Calculated properties

Within DFT (PBEsol), cubic RbCoF3 (rubidium cobalt fluoride) [Pm-3m] is found to have a bulk modulus of 83 GPa. Experimentally, it has a bulk modulus of 80.1 GPa (adiabatic).

Within PET-MAD-S 1.6 (machine-learned potential), hexagonal TiGeC2 [P63mc] is found to have a bulk modulus of 161 GPa.

Within DFT (LDA), Al5P3As2 [I-4m2] is found to have a bulk modulus of 83 GPa.

Within MACE-MPA-0+D3(BJ) (machine-learned potential), tetragonal YAlN2 (yttrium aluminum nitride) [P-4m2] is found to have a bulk modulus of 133 GPa.

Within PET-OMAD-S (machine-learned potential), Mg4SSe2Te [Amm2] is found to have a bulk modulus of 44 GPa.

Within PET-OMAD-S (machine-learned potential), tetragonal Hg5SeTe4 [I4/mmm] is found to have a bulk modulus of 53 GPa.

Within PET-MAD-S 1.6 (machine-learned potential), tetragonal Cs2CuBiI6 (cesium copper bismuth iodide) [P4/mmm] is found to have a bulk modulus of 20 GPa.

trigonal CaMg2Bi2 intermetallic [P-3m1] was studied in SevenNet-l3i5 (machine-learned potential), where its bulk modulus equals 35 GPa. In experiments on it, the bulk modulus is 36 GPa (resonant ultrasound spectroscopy).

L12 AlCu3 [Pm-3m] was studied in PET-MAD-S 1.6 (machine-learned potential), where its bulk modulus equals 128 GPa.

L12 Ag3Au [Pm-3m] was studied in DFT (LDA), where its bulk modulus equals 152 GPa.

rhombohedral HfCs2Cl3I3 [R3m] was studied in SevenNet-l3i5+D3(BJ) (machine-learned potential), where its bulk modulus equals 11 GPa.

cubic perovskite RuSrO3 was studied in MACE-MPA-0 (machine-learned potential), where its bulk modulus equals 171 GPa. In the lab, RuSrO3 (Pnma) shows a bulk modulus of 171.5 GPa (polycrystal, speeds of sound).

Within PET-OMat-S (machine-learned potential), half-Heusler LuPtBi [F-43m] is found to have a bulk modulus of 95 GPa.

Within PET-OMat-S (machine-learned potential), monoclinic Ni3PdGe2Si2 [Pm] is found to have a bulk modulus of 142 GPa.

Within PW91, CsCl-type RuAl is found to have a bulk modulus of 205 GPa. In the lab, it shows a bulk modulus of 208 GPa.

trigonal HgMgSeTe [P3m1] was studied in PET-OMat-S (machine-learned potential), where its bulk modulus equals 37 GPa.

rhombohedral SnGe5N8 [R-3m] was studied in PET-OMat-S+D3(BJ) (machine-learned potential), where its bulk modulus equals 205 GPa.

Within DFT (PBEsol), YNi2Si2 [I4/mmm] is found to have a bulk modulus of 149 GPa.

Within PBE+D3(BJ), trigonal Se [P3221] is found to have a bulk modulus of 28 GPa. When Se (P3221) is measured, the bulk modulus is 8.3 GPa (298 K).

rhombohedral AlCuOSe [R3m] was studied in SevenNet-0 (machine-learned potential) (remark: doubtful: it relaxed to a cell whose proportions differ from the given one's by over 8%), where its bulk modulus equals 92 GPa.

Within PET-OMat-S (machine-learned potential), orthorhombic CoCu3 intermetallic [Cmmm] is found to have a bulk modulus of 154 GPa.

Within PET-OMat-S (machine-learned potential), cubic Ru2P (ruthenium phosphide) [Fm-3m] is found to have a bulk modulus of 232 GPa.

wurtzite HgSe was studied in DFT (PBEsol), where its bulk modulus equals 51 GPa. In experiments on HgSe (F-43m), the bulk modulus is 50 GPa.

Within PET-OMAD-S (machine-learned potential), cubic HfNb3C4 (hafnium niobium carbide) [P-43m] is found to have a bulk modulus of 193 GPa.

monoclinic AlGa2PAs2 [Cm] was studied in GFN1-xTB (tight binding), where its bulk modulus equals 60 GPa.

rhombohedral Co2Pd2Fe intermetallic [R3m] was studied in PET-OMat-S (machine-learned potential), where its bulk modulus equals 175 GPa.

ZrHfC2 [P4/mmm] (on the lattice of ZrTiC2) was studied in PET-OMAD-S (machine-learned potential), where its bulk modulus equals 312 GPa.

Within DFT (PBE), cubic Cs2TeI6 [Fm-3m] is found to have a bulk modulus of 7 GPa.

Within DFT (LDA), ZnO (zinc oxide) is found to have a bulk modulus of 163 GPa. Experiment gives it a bulk modulus of 143 GPa.

Within CHGNet 0.3.0 (machine-learned potential), Si is found to have a bulk modulus of 70 GPa. As measured, it has a bulk modulus of 97.8 GPa.

cubic Mg3Bi intermetallic [Pm-3m] (on the lattice of Mg3Sb) was studied in DFT (PBEsol), where its bulk modulus equals 54 GPa.

Within PET-OMat-S (machine-learned potential), RuPt3GeSi3 [Pm] is found to have a bulk modulus of 177 GPa.